Simulation summary

Task: estimate the r²SCAN+U result for KCuRhF$_{6}$ (Imma).
Answer: V$_{zz}$(K) 0.34 ×10²¹ V/m², quadrupole asymmetry parameter for potassium 0.79, absolute value of eQV_zz/h at the potassium nucleus 0.497 MHz, highest pure quadrupole resonance frequency of potassium 0.273 MHz, V$_{zz}$(Cu) 27.6 ×10²¹ V/m² and quadrupole asymmetry parameter for copper 0.03

Task: estimate the r2SCAN meta-GGA result for Sc$_{3}$Cu$_{2}$Ga (P-3m1).
Answer: real part ε$_{1}$ of the complex permittivity for 633 nm light 1.3 and imaginary part of the dielectric function at 633 nm 13

Task: estimate the r2SCAN meta-GGA result for W$_{4}$Ir$_{5}$Zn (P4/mmm).
Answer: Fermi-level density of states g(E$_{F}$) in the presence of SOC 0.42 per eV per atom and atomisation energy per atom including spin-orbit effects 6.68 eV per atom

Q: What does r2SCAN meta-GGA give for RhCuZn$_{2}$ (P4/mmm)?
A: The plasma frequency ω$_{p}$ is 5.09 eV, the rms band velocity at the Fermi level is 8.13 ×10⁵ m/s, the product of resistivity and mean free path is 15.9 ×10⁻¹⁶ Ω m², the minimum plasma frequency is 4.70 eV, the highest plasma frequency ω$_{p}$ in any direction is 5.80 eV and the resistivity–mean free path product along the best axis is 12.5 ×10⁻¹⁶ Ω m².

Q: What does r2SCAN meta-GGA give for Cu$_{5}$Zn$_{4}$Al (P4/mmm)?
A: The reflectance dip wavelength is 590 nm and the R at the reflectance dip is 45 %.

Q: What does r²SCAN shifted to the HSE06 gap give for STPP (Na$_{5}$P$_{3}$O$_{10}$) (C2/c)?
A: The long-wavelength index of refraction is 1.50, the ε$_{∞}$ is 2.25, the optical constant n at 589 nm is 1.51, the double refraction at long wavelengths is 0.014, the birefringence value (Δn) at λ = 589 nm is 0.015 and the constringence is 77.
When Na5P3O10 (α) is measured, the refractive index is 1.478 (at 589 nm, middle principal value).

Task: estimate the r²SCAN+rVV10 shifted to the HSE06 gap result for C$_{38}$H$_{34}$N$_{6}$ (P-1).
Answer: long-wavelength index of refraction 2.06, ε$_{∞}$ 4.23, optical constant n at 589 nm 3.12, double refraction at long wavelengths 0.768, birefringence value (Δn) at λ = 589 nm 3.006 and energy at which direct absorption first reaches 1 per micrometre 2.02 eV

Task: estimate the r²SCAN+U+rVV10 result for C$_{5}$H$_{18}$N$_{2}$O$_{21}$Se$_{6}$V$_{3}$ (P1).
Answer: opposite-spin valence band edge below the VBM 1.57 eV and onset of opposite-spin states above the bottom of the conduction band 0.64 eV

Q: What does r²SCAN+rVV10 give for C$_{30}$H$_{46}$ (P-1)?
A: The volume per atom is 7.6 Å3/atom.
Measurements on C30H46 (P-1) find a volume of 7.95 Å³/atom (100 K, diffraction).

Q: What does r2SCAN meta-GGA give for Hf$_{3}$Cu$_{2}$Ga$_{4}$ (Cm)?
A: The density of states at the Fermi energy is 0.42 per eV per atom.

Task: estimate the r2SCAN meta-GGA result for RhGeTe (Pbca).
Answer: n(Te 5s) per atom summed over filled states 1.7, centroid of the occupied Te 5s PDOS (E$_{VBM}$ = 0) -11.53 eV, n(Te 5p) per atom summed over filled states 4.0 and centroid of the occupied Te 5p PDOS (E$_{VBM}$ = 0) -3.28 eV

Q: What does r²SCAN + spin-orbit coupling give for NaTlW$_{2}$O$_{8}$ (P2/c)?
A: The valence-band spin-splitting energy is 0.00 meV, the valence-band spin-splitting constant is 0.00 eV Å, the CB spin splitting is 0.00 meV and the conduction band spin splitting parameter α$_{c}$ is 0.00 eV Å.

Q: What does r2SCAN meta-GGA give for Mn$_{3}$Pd$_{4}$Cu (Fmmm)?
A: The fractional change in magnetic moment per fractional change in volume is 0.36 and the modulus of hydrostatic compression is 148 GPa.

Q: What does r2SCAN meta-GGA give for MnRuP (Amm2)?
A: The mean net atomic charge of Mn from Bader analysis is 0.72 e, the mean net atomic charge of Ru from Bader analysis is -0.02 e and the mean net atomic charge of P from Bader analysis is -0.69 e.

Q: What does r²SCAN+rVV10 give for chloryl fluoride (ClO$_{2}$F) (Cc)?
A: The volume per atom is 15.3 Å3/atom.

Q: What does r2SCAN meta-GGA give for BaV12S16 (Cm)?
A: The V$_{zz}$(Ba) is 12.7 ×10²¹ V/m², the quadrupole asymmetry parameter for barium is 0.07, the absolute value of eQV_zz/h at the barium nucleus is 72.2 MHz and the highest pure quadrupole resonance frequency of barium is 36.1 MHz.